DFT results

CrSI (Pmmn) by r2SCAN+rVV10 (remark: the magnetic order is undecided) → maximum magnetic moment on an individual atom 2.80 Bohr magnetons, magnetisation μ0M 0.46 T, energy of the lowest non-ferromagnetic order relative to the ferromagnetic state 0.0 meV per magnetic atom
triclinic La₂₇CrIr₁₇ (P1) by DFT (r2SCAN) (remark: the magnetic order is undecided) → maximum magnetic moment on an individual atom 3.79 Bohr magnetons, magnetisation μ0M 0.00 T, spin polarization ratio at the Fermi energy (absolute value) 0.00 %, energy of the lowest non-ferromagnetic order relative to the ferromagnetic state -2 meV per magnetic atom
MgZr4N (C2/c) by DFT (r2SCAN) (remark: the magnetic order is undecided) → maximum magnetic moment on an individual atom 0.10 Bohr magnetons, magnetisation μ0M 0.08 T, spin polarization ratio at the Fermi energy (absolute value) 10 %
Fe47ZnGe16 (I4/mmm) by DFT (r2SCAN) → maximum magnetic moment on an individual atom 2.76 Bohr magnetons, magnetisation μ0M 1.81 T, spin polarization ratio at the Fermi energy (absolute value) 1 %, energy of the lowest non-ferromagnetic order relative to the ferromagnetic state 69 meV per magnetic atom
mullite-type Bi₂Fe₄O₉ by hybrid DFT (HSE06) → maximum magnetic moment on an individual atom 3.99 Bohr magnetons, magnetisation μ0M 0.00 T, energy of the lowest non-ferromagnetic order relative to the ferromagnetic state -186 meV per magnetic atom [observed: ordered moment = 3.73 μB (single crystal, for Fe, 15 K, single-crystal neutron diffraction)]
Nb3V (Cmcm) by DFT (r2SCAN) → maximum magnetic moment on an individual atom 1.43 Bohr magnetons, magnetisation μ0M 0.00 T, spin polarization ratio at the Fermi energy (absolute value) 0.00 %, energy of the lowest non-ferromagnetic order relative to the ferromagnetic state -30 meV per magnetic atom
tetragonal Ba₂NiO₄ (I4/mmm) by DFT (r2SCAN) (remark: the magnetic order is undecided) → maximum magnetic moment on an individual atom 0.70 Bohr magnetons, magnetisation μ0M 0.09 T, spin polarization ratio at the Fermi energy (absolute value) 65 %, energy of the lowest non-ferromagnetic order relative to the ferromagnetic state 0.0 meV per magnetic atom
trigonal GdSiBr (P3̄m1) by r2SCAN+rVV10 → maximum magnetic moment on an individual atom 7.06 Bohr magnetons, magnetisation μ0M 0.00 T, spin polarization ratio at the Fermi energy (absolute value) 0.00 %, energy of the lowest non-ferromagnetic order relative to the ferromagnetic state -19 meV per magnetic atom
W6Fe7 (R-3m) by DFT (r2SCAN) → maximum magnetic moment on an individual atom 2.63 Bohr magnetons, magnetisation μ0M 0.00 T, spin polarization ratio at the Fermi energy (absolute value) 0.00 %, energy of the lowest non-ferromagnetic order relative to the ferromagnetic state -10 meV per magnetic atom
CrNi27Si26 (Pm-3m) by DFT (r2SCAN) (remark: the magnetic order is undecided) → maximum magnetic moment on an individual atom 3.20 Bohr magnetons, magnetisation μ0M 0.09 T, spin polarization ratio at the Fermi energy (absolute value) 2 %
Y16BC7S8 (P-1) by hybrid DFT (HSE06) (remark: the magnetic order is undecided) → maximum magnetic moment on an individual atom 0.38 Bohr magnetons, magnetisation μ0M 0.00 T, energy of the lowest non-ferromagnetic order relative to the ferromagnetic state -6 meV per magnetic atom
Mn(NO3)2 (Pa-3) by HSE06+D3 (remark: the magnetic order is undecided) → maximum magnetic moment on an individual atom 4.34 Bohr magnetons, magnetisation μ0M 0.00 T, energy of the lowest non-ferromagnetic order relative to the ferromagnetic state -1 meV per magnetic atom
tetragonal TcNi (P4/mmm) by DFT (r2SCAN) → maximum magnetic moment on an individual atom 0.38 Bohr magnetons, magnetisation μ0M 0.00 T, spin polarization ratio at the Fermi energy (absolute value) 0.00 %
La2Al2Ge (Cmcm) by DFT (r2SCAN) (remark: the magnetic order is undecided) → maximum magnetic moment on an individual atom 0.19 Bohr magnetons, magnetisation μ0M 0.05 T, spin polarization ratio at the Fermi energy (absolute value) 16 %, energy of the lowest non-ferromagnetic order relative to the ferromagnetic state 2 meV per magnetic atom
PbMg7Ni16O32 (C2) by r2SCAN+U → maximum magnetic moment on an individual atom 1.62 Bohr magnetons, magnetisation μ0M 0.37 T, energy of the lowest non-ferromagnetic order relative to the ferromagnetic state 2 meV per magnetic atom
orthorhombic CeRhSb (Pnma) by DFT (r2SCAN) → maximum magnetic moment on an individual atom 0.85 Bohr magnetons, magnetisation μ0M 0.00 T, spin polarization ratio at the Fermi energy (absolute value) 0.00 %, energy of the lowest non-ferromagnetic order relative to the ferromagnetic state -9 meV per magnetic atom
2H-BaCoO3 (P63/mmc) by r2SCAN+U (remark: the magnetic order is undecided) → maximum magnetic moment on an individual atom 0.97 Bohr magnetons, magnetisation μ0M 0.18 T, energy of the lowest non-ferromagnetic order relative to the ferromagnetic state 0.0 meV per magnetic atom [observed: ordered moment = 0.53 μB (hexagonal, chains of face-sharing CoO6 octahedra, for Co, neutron powder diffraction)]
BaRu6O12 (P4/n) by DFT (r2SCAN) → maximum magnetic moment on an individual atom 0.76 Bohr magnetons, magnetisation μ0M 0.00 T, spin polarization ratio at the Fermi energy (absolute value) 0.00 %
Ba3Mn2O8 (R-3m) by hybrid DFT (HSE06) → maximum magnetic moment on an individual atom 1.52 Bohr magnetons, magnetisation μ0M 0.00 T, energy of the lowest non-ferromagnetic order relative to the ferromagnetic state -2 meV per magnetic atom
tetragonal YTaGe (P4/nmm) by DFT-PBEsol → maximum magnetic moment on an individual atom 0.17 Bohr magnetons, magnetisation μ0M 0.10 T, spin polarization ratio at the Fermi energy (absolute value) 10 %, energy of the lowest non-ferromagnetic order relative to the ferromagnetic state 5 meV per magnetic atom
tetragonal Cr₂TaO₆ (P4₂/mnm) by DFT (r2SCAN) → maximum magnetic moment on an individual atom 2.11 Bohr magnetons, magnetisation μ0M 0.63 T, spin polarization ratio at the Fermi energy (absolute value) 100 %, energy of the lowest non-ferromagnetic order relative to the ferromagnetic state 32 meV per magnetic atom
orthorhombic W₃MnB₄ (Pmm2) by DFT (r2SCAN) → maximum magnetic moment on an individual atom 2.52 Bohr magnetons, magnetisation μ0M 0.39 T, spin polarization ratio at the Fermi energy (absolute value) 10 %, energy of the lowest non-ferromagnetic order relative to the ferromagnetic state 7 meV per magnetic atom
orthorhombic CeGa₄ (Imma) by DFT (r2SCAN) → maximum magnetic moment on an individual atom 0.88 Bohr magnetons, magnetisation μ0M 0.00 T, spin polarization ratio at the Fermi energy (absolute value) 0.00 %, energy of the lowest non-ferromagnetic order relative to the ferromagnetic state -11 meV per magnetic atom
trigonal Mn₄Ta₂O₉ (P3̄c1) by r2SCAN+U → maximum magnetic moment on an individual atom 4.22 Bohr magnetons, magnetisation μ0M 0.00 T, energy of the lowest non-ferromagnetic order relative to the ferromagnetic state -40 meV per magnetic atom [observed: ordered moment = 4.8 μB (trigonal corundum-derived, for Mn, 1 K, powder neutron diffraction)]
monoclinic Li₂CuCoO₄ (P2/m) by DFT (r2SCAN) → maximum magnetic moment on an individual atom 0.98 Bohr magnetons, magnetisation μ0M 0.00 T, energy of the lowest non-ferromagnetic order relative to the ferromagnetic state -9 meV per magnetic atom
tetragonal Ge₂VO₆ (P4₂/mnm) by r2SCAN+U → maximum magnetic moment on an individual atom 0.82 Bohr magnetons, magnetisation μ0M 0.00 T, energy of the lowest non-ferromagnetic order relative to the ferromagnetic state -7.5 meV per magnetic atom
mullite-type YMn₂O₅ by r2SCAN+rVV10 → maximum magnetic moment on an individual atom 3.13 Bohr magnetons, magnetisation μ0M 0.00 T, energy of the lowest non-ferromagnetic order relative to the ferromagnetic state -33 meV per magnetic atom [observed: YMn2O5 (phase not stated): ordered moment = 2.78 μB (for Mn, 4.2 K, Mn4+ site, helical order, neutron diffraction)]
tetragonal Nb₂OF₅ (I4/mmm) by DFT (r2SCAN) (remark: the magnetic order is undecided) → maximum magnetic moment on an individual atom 0.65 Bohr magnetons, magnetisation μ0M 0.00 T, spin polarization ratio at the Fermi energy (absolute value) 0.00 %, energy of the lowest non-ferromagnetic order relative to the ferromagnetic state -2 meV per magnetic atom
hexagonal Ti₄N₃ (P6₃mc) by r2SCAN+rVV10 (remark: the magnetic order is undecided) → maximum magnetic moment on an individual atom 0.21 Bohr magnetons, magnetisation μ0M 0.10 T, spin polarization ratio at the Fermi energy (absolute value) 26 %, energy of the lowest non-ferromagnetic order relative to the ferromagnetic state 1 meV per magnetic atom
orthorhombic perovskite SrTcO₃ (Pnma) by DFT (r2SCAN) → maximum magnetic moment on an individual atom 1.49 Bohr magnetons, magnetisation μ0M 0.00 T, energy of the lowest non-ferromagnetic order relative to the ferromagnetic state -349 meV per magnetic atom [observed: ordered moment = 2.13 μB (for Tc, at a low temperature)]
orthorhombic Tm₃Al₄ (Immm) by DFT (r2SCAN) (remark: 4f moments left out; the magnetic order is undecided) → maximum magnetic moment on an individual atom 0.17 Bohr magnetons, magnetisation μ0M 0.07 T, spin polarization ratio at the Fermi energy (absolute value) 22 %, energy of the lowest non-ferromagnetic order relative to the ferromagnetic state 3 meV per magnetic atom
orthorhombic Sc₆Cu₂In (Immm) by DFT (r2SCAN) (remark: the magnetic order is undecided) → maximum magnetic moment on an individual atom 0.08 Bohr magnetons, magnetisation μ0M 0.05 T, spin polarization ratio at the Fermi energy (absolute value) 24 %, energy of the lowest non-ferromagnetic order relative to the ferromagnetic state 1 meV per magnetic atom